Calculated properties

## Ni₆O₁₆Sr₄W (Fmm2)
r2SCAN results
largest spin moment on one atom: 1.810 μB

## FeNaO₂ (C2/m), -1% uniaxial strain along [001]
PBEsol results
largest spin moment on one atom: 3.629 μB
energy relative to the unstrained cell: 0.667 meV/atom
uniaxial stress, positive in tension: -1.771 GPa
experiment: unstrained FeNaO2 (β, Pna21): ordered moment = 4.2 μB (for Fe, 290 K)

## CdF₉Fe₂K₃ (P4/mmm)
PBE+U results
largest spin moment on one atom: 3.790 μB

## Cl₆Na₂Re (R-3), on the lattice of ReAg2Cl6
rVV10 results
largest spin moment on one atom: 1.776 μB

## Ba2CoSi2O7 (P-421m)
PBE+U results
largest spin moment on one atom: 2.720 μB

## F₆Fe₂LiNa (Amm2), spins alternating (100) planes
PBEsol results
largest spin moment on one atom: 3.621 μB
energy relative to the ferromagnetic start: -20.59 meV per Fe atom

## MnSi2O5 (C2/c), spins ferromagnetic
r2SCAN results
largest spin moment on one atom: 4.105 μB

## FeO₄P-II, -1% biaxial strain in the (001) plane
PBE results
largest spin moment on one atom: 3.999 μB
energy relative to the unstrained cell: 1.880 meV/atom
mean in-plane stress, positive in tension: -2.375 GPa
experiment: FeO4P (Pnma): ordered moment = 4.15 μB (for Fe, at 2 K, by neutron diffraction, on a powder)

## Mn₂O₆TiZr (R3)
LDA results
largest spin moment on one atom: 4.361 μB

## Ge₃MnNa₂O₉ (P6₃/m)
r2SCAN results
largest spin moment on one atom: 2.880 μB

## M'-DyO₄Ta
HSE03 results
largest spin moment on one atom: 4.941 μB

## Cl₂CoF₂Mn (Cmmm)
rSCAN results
largest spin moment on one atom: 4.502 μB

## Li3BiNi2O6 (C2/m)
PBE+U results
largest spin moment on one atom: 1.770 μB

## Co₃O₆Te (R-3)
PBEsol results
largest spin moment on one atom: 2.545 μB
experiment: Co3O6Te (R3): ordered moment = 2.87 μB (for Co, 1.5 K, neutron powder diffraction)

## FI₂LiV (C2/m), on the lattice of VCuI2F
LDA results
largest spin moment on one atom: 2.635 μB

## Co₆Lu₃Si₂ (Im-3m)
PBE results
largest spin moment on one atom: 0.750 μB